Co<sub>9</sub>Fe<sub>2</sub>Mn in P4/mmm, substitutional nickel on the iron site (Ni<sub>Fe</sub>), 25% Ni doping / DFT (r2SCAN) / near-Fermi-level density of states (DOS, window half-width ≈ 0.4 eV) 0.715 states/eV per atom / spin polarization near E<sub>F</sub> -62.87 % / total magnetic moment per cell 48.98 μ_B / largest local spin magnetic moment μ<sub>spin</sub> 3.622 μ_B
HgIn<sub>4</sub>SeTe<sub>2</sub> in P2/m, substitutional antimony on the mercury site (Sb<sub>Hg</sub>), on 1 of 4 sublattice sites / hybrid DFT (HSE06) / near-Fermi-level density of states (DOS, window half-width ≈ 0.4 eV) 0.309 states/eV per atom
PtRh<sub>2</sub>Y<sub>5</sub> in Fmmm, neutral vacant yttrium site (Va<sub>Y</sub>) (4-fold site), 32-atom supercell / r2SCAN+SOC / near-Fermi-level density of states (DOS, window half-width ≈ 0.4 eV) 0.751 states/eV per atom
2H-WTe<sub>2</sub> in P6<sub>3</sub>/mmc, freestanding sheet, 4-layer slab / LDA (VWN) / calculated bandgap energy 0.9 eV [observed: WTe2 (Pmn21): band gap 0.07 eV (nanostructure, 1 layer, micro-focus laser ARPES at 30-40 K)]
(001)-oriented SnInCu<sub>2</sub> surface in Pmmn, t<sub>film</sub> = 7.1 Å / PET-MAD-S 1.6 (machine-learned potential) / γ<sub>surf</sub> 0.8 J/m2
(110)-oriented AgMgSr<sub>2</sub> surface in P4/mmm, t<sub>film</sub> = 11.1 Å / DFT (r2SCAN) / average nearest-neighbor distance 3.303 angstrom / slab thickness between the outermost nuclei 8.602 angstrom / shortest interatomic distance 3.189 angstrom
(110)-oriented Ga<sub>4</sub>Ag<sub>5</sub> surface in I4/mmm, t<sub>film</sub> = 14.0 Å / MS1 (remark: doubtful: it includes the strain energy of another functional's geometry) / γ<sub>surf</sub> 0.5 J/m2
NbW3 in Fm-3m, (110) surface, 6.7 Å film / DFT-PBEsol / calculated bandgap energy 0.0 eV
ScRbO<sub>2</sub>, (110)-cut slab, ≈10-Å-thick layer with the outermost Rb substituted by Cs, indices in the ordered crystal's lattice basis / hybrid DFT (HSE06) / calculated lowest direct bandgap 3.768 eV
(100)-oriented CrTa<sub>4</sub> surface in I4/m, t<sub>film</sub> = 7.2 Å / SevenNet-l3i5 (machine-learned potential) / γ<sub>surf</sub> 2.4 J/m2
(11-20)-oriented Zn<sub>3</sub>HgCdTe<sub>5</sub> surface in R3m, t<sub>film</sub> = 4.4 Å / hybrid DFT (HSE06) / calculated bandgap energy 2.7 eV
Zn5S2Se3 in Cm, Cu substituting for Zn (site 3 of 3), 1 in 15 / DFT (LDA) (remark: doubtful) / total magnetic moment per cell 0.414 μ_B / largest local spin magnetic moment μ<sub>spin</sub> 0.114 μ_B
Zn<sub>4</sub>RuSc<sub>2</sub> in P4/nmm / PET-OMat-S (machine-learned potential) / volume per atom 17 Å³ per atom
PtSn<sub>2</sub>TiSe<sub>8</sub> in P2/m, neutral antisite selenium on the tin sublattice (Se<sub>Sn</sub>) (site 2 of 2), 24-atom supercell / SOGGA11 / near-Fermi-level density of states (DOS, window half-width ≈ 0.4 eV) 0.187 states/eV per atom
LiNbTe2 in P63/mmc, neutral Te-on-Li antisite, 32-atom cell / DFT (r2SCAN) (remark: doubtful) / total magnetic moment per cell 1 μ_B / largest local spin magnetic moment μ<sub>spin</sub> 0.229 μ_B
(010)-oriented SmOF surface in Pnma, t<sub>film</sub> = 7.4 Å / DFT-PBEsol / γ<sub>surf</sub> 0.9 J/m2